{"formula": "Ti₆SeO₅", "sg": "#189", "case": "(101̄0) plane strained biaxially by -2%", "xc": "r²SCAN", "calculated band gap [eV]": 0.00}
{"formula": "10H-ZnS", "sg": "#186", "observed": "ZnS (zinc blende, F-43m): band gap 3.7 eV", "xc": "HSE06", "calculated smallest direct gap [eV]": 3.398}
{"formula": "Pb₇Ge₄Si", "sg": "#156", "case": "cell parameters taken from Sn₇Ge₄Si", "xc": "HSE06", "density of states within about 0.4 eV of the Fermi level [states/eV per atom]": 0.161}
{"formula": "AuCu", "sg": "#191", "observed": "AuCu (P4/mmm): volume 14.39 Å³/atom (diffraction)", "xc": "PBEsol", "volume [Å³ per atom]": 16.1}
{"formula": "Al₃GaN₄", "sg": "#6", "xc": "WC", "volume [Å³ per atom]": 10.8}
{"formula": "ZnMgO₂", "sg": "#160", "xc": "WC", "volume [Å³ per atom]": 12.0}
{"formula": "BiScSr₂O₆", "sg": "#148", "xc": "SevenNet-0+D3(BJ) (machine-learned potential)", "volume [Å³ per atom]": 14.1}
{"formula": "ZrGaSi2", "sg": "I4/mmm", "xc": "HSE06", "bulk modulus [GPa]": 116}
{"formula": "Zn₂Cu₂La", "sg": "#139", "xc": "r²SCAN", "volume [Å³ per atom]": 18.1}
{"formula": "PdAuNiSn2", "sg": "P3m1", "xc": "sX-LDA", "calculated band gap [eV]": 0.00}
{"formula": "Mg5S4Te", "sg": "I-4m2", "case": "+1% biaxial strain in the (001) plane", "xc": "SG4", "remark": "without LO-TO splitting", "highest zone-center phonon [cm⁻¹]": 372}
{"formula": "In₄Zn₂Ti₅Zr", "sg": "#107", "xc": "BEEF-vdW", "volume [Å³ per atom]": 18.7}
{"formula": "Mg₄BeSe₅", "sg": "#82", "case": "cell parameters taken from BeCd₄Se₅", "xc": "DD-r2SCANH", "calculated band gap [eV]": 4.28}
{"formula": "cubic Li₃Sb", "observed": "band gap 1.25 eV (β)", "xc": "SCAN", "calculated band gap [eV]": 1.03}
{"formula": "RuV₃", "sg": "#71", "xc": "PET-MAD-S 1.6 (machine-learned potential)", "remark": "without LO-TO splitting", "highest zone-center phonon [cm⁻¹]": 285}
{"formula": "La2AlInO6", "sg": "R-3", "xc": "M06-SX", "calculated band gap [eV]": 6.50}